Computed values

| Crystal | Space group | Theory | Mean atomic volume [Å³ per atom] | expt. |
|---|---|---|---|---|
| tetragonal PdHf2H2 | I4/mmm, #139 | DFT-r2SCAN | 12.5 | - |
| monoclinic Sc2GeTe4 | C2/m, #12 | vdW-DF3-opt2 | 29.3 | - |
| Lu2SiI2 | R-3m | DFT-r2SCAN | 31.8 | - |
| monoclinic Sn3Zn3Cu6Se4S8 | Cm, #8 | DFT-r2SCAN | 20.9 | - |
| monoclinic Co2Fe13 | C2/m, #12 | DFT-r2SCAN | 11.5 | - |
| tetragonal AgHf2 | I4/mmm, #139 | DFT-r2SCAN | 20.4 | - |
| orthorhombic TlMgAsO4·6H2O | Pmn2_1, #31 | r2SCAN+rVV10 | 9.6 | - |
| tetragonal CdMg4Te5 | I-4, #82 | r2SCAN+rVV10 | 33.6 | - |
| orthorhombic In3SbTe2 | Immm, #71 | DFT-r2SCAN | 29.4 | - |
| tetragonal In5CuCa | P4/mmm, #123 | DFT-r2SCAN | 23.6 | - |
| TmAgTe2 | P-3m1 | DFT-HSE06 | 28.3 | - |
| tetragonal Al2Ni5Ge | I4/mmm, #139 | DFT-r2SCAN | 11.4 | - |
| Ba4Ta25O40 | P2/m | DFT-r2SCAN | 12.9 | - |
| cubic Zn2PtTi | Fm-3m, #225 | DFT-PBEsol | 14.1 | - |
| orthorhombic Zr2K2O5 | Pnna, #52 | r2SCAN+rVV10 | 15.1 | volume = 15.36 Å³/atom (diffraction) |
| CuAu-type GaInAs2 | - | DFT-r2SCAN | 25.5 | - |
| tetragonal Ca5Ge3 | I4/mcm, #140 | DFT-r2SCAN | 27.4 | volume = 27.69 Å³/atom (diffraction) |
| orthorhombic InAc3S6 | Cmc2_1, #36 | r2SCAN+rVV10 | 29.1 | - |
| orthorhombic Fe11WTb | Imm2, #44 | DFT-r2SCAN | 13.3 | - |
| hexagonal Al3Hf4 | P6/mmm, #191 | DFT-r2SCAN | 19.1 | - |
| monoclinic Sn3Ba2O8 | C2/m, #12 | r2SCAN+rVV10 | 16.0 | - |
| orthorhombic Co4Y3 | Immm, #71 | DFT-r2SCAN | 19.3 | - |
| La2InN | Cmcm | DFT-PBEsol | 23.4 | - |
| cubic OsWTa2 | Fm-3m, #225 | DFT-r2SCAN | 16.3 | - |